DFT results

crystal & symmetry & case & measured & method & remark & result \\
\hline
half-Heusler NiSbSc & - & (111) in-plane biaxial strain of +1%, no out-of-plane cell relaxation & - & AM05 & doubtful: the gap is so narrow that the bands may be inverted & hole mass (harmonic mean over directions) 0.354 m_e \\
aluminum & Fm-3m, #225 & (001) in-plane biaxial strain of +1.5% & unstrained Al (Fm-3m): volume = 16.41 Å³/atom (diffraction) & r2SCAN & doubtful: the k-mesh, or the interpolation on it, may be too coarse & volume 16.3 Å³/atom \\
sphalerite zinc(II) selenide & - & uniaxial [001] strain of -2.4% & ZnSe (F-43m): hole mobility = 28 cm²/(V s) (300 K, undoped); unstrained ZnSe (F-43m): electron mobility = 530 cm²/(V s) (300 K) & PBEsol on HSE06 bands + spin-orbit coupling & - & electron mobility at 300 K (mean over directions) 809.5 cm²/(V s); electron mobility at 300 K (along the stress) 811.6 cm²/(V s); electron mobility at 300 K (across the stress, on average) 808.4 cm²/(V s); hole mobility at 300 K (mean over directions) 99.98 cm²/(V s); hole mobility at 300 K (along the stress) 129.0 cm²/(V s); hole mobility at 300 K (across the stress, on average) 85.47 cm²/(V s) \\
ferroelectric sodium nitrite & - & - & - & r2SCAN & - & electron effective mass 2.63 m_e \\
niobium tin carbide MAX phase & - & - & - & PBE & - & volume 16.2 Å³/atom \\
C2HfSi & P3m1, #156 & (0001) in-plane biaxial strain of +1.6% & - & PBEsol & - & computed band gap 1.49 eV \\
zinc germanium nitride & R-3m, #166 & (0001) in-plane biaxial strain of -3.6% & - & PBEsol & - & strain normal to the (0001) plane 1.640 % \\
α-quartz silicon dioxide & - & (0001) in-plane biaxial strain of +1.5% & unstrained SiO2 (quartz, P3121): thermal conductivity = 6.2 W/(m K) (in the basal plane) & PBEsol & - & lowest optical phonon at the zone centre (negative if imaginary) 109.9 cm⁻¹; lattice thermal conductivity across the c axis at 300 K 3.214 W/(m K) \\
zinc-blende mercuric selenide & - & - & volume = 28.15 Å³/atom (diffraction) & PET-OMAD-S (machine-learned potential) & - & volume 28.8 Å³/atom \\
ordered Hf0.75Ti0.25N & Pm-3m, #221 & - & - & r2SCAN & - & volume 11.2 Å³/atom \\
InRb & Fd-3m, #227 & - & - & PET-OMat-S (machine-learned potential) & - & elastic constant C11 18.45 GPa; elastic constant C12 8.26 GPa; elastic constant C44 0.28 GPa \\
Nowotny–Juza lithium zinc arsenide & - & at 8 GPa & - & PBEsol+U & - & volume 15.1 Å³/atom \\